Calculated properties

formula  space group  system  functional  result  experiment
AgGaTe2  I-42d  -1.5% biaxial strain in the (110) plane  HSE06 hybrid DFT  unit-cell edge length a 6.373 Å; length of lattice vector c 11.96 Å; mass per unit volume 5.919 g cm⁻³; mean nearest-neighbour distance 2.661 Å; min. Te–1NN distance 2.623 Å; maximum first-shell bond length around tellurium 2.793 Å  unstrained AgGaTe2 (chalcopyrite, I-42d): a = 6.301, c = 11.96 Å (298 K), density 6.05 g/cm³ (X-ray)
ScZnIn  F$\bar{4}$3m  -  r2SCAN meta-GGA  unit-cell edge length a 6.343 Å; mass per unit volume 5.860 g cm⁻³; mean nearest-neighbour distance 2.747 Å  -
Bi2Si2O7  C2/m  at 12 GPa  r2SCAN meta-GGA  unit-cell edge length a 6.955 Å; b-axis lattice constant 7.994 Å; length of lattice vector c 4.765 Å; mass per unit volume 7.408 g cm⁻³; mean nearest-neighbour distance 1.727 Å  -
Ba$_2$HfSe$_4$  I4/mmm  -  HSE06 hybrid DFT  unit-cell edge length a 5.166 Å; length of lattice vector c 16.37 Å; mass per unit volume 5.847 g cm⁻³; mean nearest-neighbour distance 2.784 Å; min. Se–1NN distance 2.583 Å; maximum first-shell bond length around selenium 2.682 Å  -
NiAs-type SnCu  P63/mmc  -  r2SCAN meta-GGA  unit-cell edge length a 4.138 Å; length of lattice vector c 5.013 Å; mass per unit volume 8.141 g cm⁻³; mean nearest-neighbour distance 2.602 Å; min. Sn–1NN distance 2.698 Å; maximum first-shell bond length around tin 2.698 Å  a = 4.198, c = 5.096 Å (NiAs type, 298 K)
SrGeF$_6$  Fm$\bar{3}$m  -  HSE06 hybrid DFT  unit-cell edge length a 8.432 Å; mass per unit volume 3.039 g cm⁻³; mean nearest-neighbour distance 1.877 Å  -
theta-Al$_2$O$_3$  -  -1.5% uniaxial strain parallel to [010]  r2SCAN meta-GGA  unit-cell edge length a 11.88 Å; b-axis lattice constant 2.866 Å; length of lattice vector c 5.618 Å; mass per unit volume 3.647 g cm⁻³; mean nearest-neighbour distance 1.781 Å; min. Al–1NN distance 1.748 Å  Al2O3 (C2/m): a = 11.854, b = 2.904, c = 5.622 Å (neutron powder diffraction, on the paper's own axes); unstrained Al2O3 (θ, C2/m): density 3.56 g/cm³ (293 K)
monoclinic Ba$_2$BiSbO$_6$  -  -  HSE06 hybrid DFT  unit-cell edge length a 10.44 Å; b-axis lattice constant 6.030 Å; length of lattice vector c 6.078 Å; mass per unit volume 7.458 g cm⁻³; mean nearest-neighbour distance 2.173 Å; lattice angle β of the conventional cell 125.3 °  -
IrSn2  Fm-3m  -  r2SCAN meta-GGA  unit-cell edge length a 6.368 Å; mass per unit volume 11.05 g cm⁻³; mean nearest-neighbour distance 2.758 Å; min. NN distance for Ir 2.758 Å  a = 6.338 Å (fluorite type)
ThO2  Fm-3m  -1.5% uniaxial strain along [111]  r2SCAN meta-GGA  unit-cell edge length a 5.594 Å; mass per unit volume 10.02 g cm⁻³; mean nearest-neighbour distance 2.396 Å; min. Th–1NN distance 2.396 Å; maximum first-shell bond length around thorium 2.431 Å; average Poisson strain 0.509 %  unstrained ThO2 (cubic, Fm-3m): a = 5.59 Å; unstrained ThO2 (thorianite, Fm-3m): density 9.7 g/cm³ (natural mineral)
MgHg$_2$Zn$_3$S$_6$  P3m1  under 1 GPa  HSE06 hybrid DFT  unit-cell edge length a 3.951 Å; length of lattice vector c 19.54 Å; mass per unit volume 5.118 g cm⁻³; mean nearest-neighbour distance 2.389 Å; min. S–1NN distance 2.334 Å; maximum first-shell bond length around sulfur 2.520 Å  -
CsKWO$_2$F$_4$  Cm  ε$_{biax}$ = +3% in the (001) plane  r2SCAN meta-GGA  unit-cell edge length a 11.24 Å; b-axis lattice constant 6.144 Å; mass per unit volume 4.533 g cm⁻³; mean nearest-neighbour distance 2.106 Å; maximum first-shell bond length around oxygen 1.801 Å  -